{"formula": "Hg3SeTe2", "sg": "P3m1, trigonal", "case": "at the lattice parameters of Cd3SeTe2", "xc": "PET-OMAD-S (machine-learned potential)", "elastic constant C44 [GPa]": 9.67, "Poisson's ratio (Hill average)": 0.386, "longitudinal speed of sound in a polycrystal [km/s]": 2.761, "transverse speed of sound in a polycrystal [km/s]": 1.188, "elastic Debye temperature [K]": 125.7}
{"formula": "AgCrS2", "sg": "P-3m1", "xc": "DFT (PBEsol)", "elastic constant C44 [GPa]": 5.76, "largest spin moment on one atom [μB]": 2.847, "Poisson's ratio (Hill average)": 0.420, "experimental value": "AgCrS2 (R3m): ordered moment 2.66 μB (for Cr, at 1.5 K, by neutron diffraction, on a powder)"}
{"formula": "In4SSeTe2", "sg": "P3m1, trigonal", "xc": "MACE-MPA-0+D3(BJ) (machine-learned potential)", "elastic constant C44 [GPa]": 6.66, "Poisson's ratio (Hill average)": 0.296}
{"formula": "FeMn2Ni3", "sg": "P4mm, tetragonal", "xc": "MACE-MPA-0 (machine-learned potential)", "elastic constant C44 [GPa]": 123.7, "Poisson's ratio (Hill average)": 0.239, "longitudinal speed of sound in a polycrystal [km/s]": 5.471, "transverse speed of sound in a polycrystal [km/s]": 3.205, "elastic Debye temperature [K]": 469.1}
{"formula": "wurtzite InN", "sg": "P63mc", "xc": "GFN1-xTB (tight binding)", "elastic constant C44 [GPa]": 22.82, "Poisson's ratio (Hill average)": 0.335, "Vickers hardness (empirical estimate) [GPa]": 4.307, "longitudinal speed of sound in a polycrystal [km/s]": 4.325, "transverse speed of sound in a polycrystal [km/s]": 2.155, "elastic Debye temperature [K]": 277.7, "experimental value": "Knoop hardness 1140 kgf/mm², or 11.18 GPa (wurtzite), Debye temperature 660 K (calorimetric, fit over narrow temperature range, heat capacity Debye fit); InN (P63mc): C44 55 GPa (film, grazing-incidence inelastic x-ray scattering)"}
{"formula": "Ga8Te2Se3S3", "sg": "P3m1", "xc": "MACE-MPA-0+D3(BJ) (machine-learned potential)", "elastic constant C44 [GPa]": 13.51}
{"formula": "HNdS", "sg": "P4/nmm, tetragonal", "xc": "SevenNet-0 (machine-learned potential)", "elastic constant C44 [GPa]": 46.96, "Poisson's ratio (Hill average)": 0.299, "longitudinal speed of sound in a polycrystal [km/s]": 5.082, "transverse speed of sound in a polycrystal [km/s]": 2.723, "elastic Debye temperature [K]": 349.6}
{"formula": "ZnIn2GeO6", "sg": "P-6m2", "xc": "DFT (PBE)", "elastic constant C44 [GPa]": 56.14}
{"formula": "AlCu2O4Sc", "sg": "P-3m1, trigonal", "xc": "SevenNet-l3i5 (machine-learned potential)", "elastic constant C44 [GPa]": 25.36}
{"formula": "YHF2", "sg": "P4/mmm", "xc": "SevenNet-0 (machine-learned potential)", "elastic constant C44 [GPa]": 11.68}
{"formula": "CoFe2Mn", "sg": "P-6m2, hexagonal", "xc": "MEAM (force field)", "elastic constant C44 [GPa]": 42.18, "Poisson's ratio (Hill average)": 0.366, "longitudinal speed of sound in a polycrystal [km/s]": 5.559, "transverse speed of sound in a polycrystal [km/s]": 2.553, "elastic Debye temperature [K]": 377.0}
{"formula": "NbO8Zr3", "sg": "R-3m, rhombohedral", "xc": "SevenNet-0 (machine-learned potential)", "elastic constant C44 [GPa]": 120.5, "Poisson's ratio (Hill average)": 0.322, "longitudinal speed of sound in a polycrystal [km/s]": 7.401, "transverse speed of sound in a polycrystal [km/s]": 3.791, "elastic Debye temperature [K]": 565.1}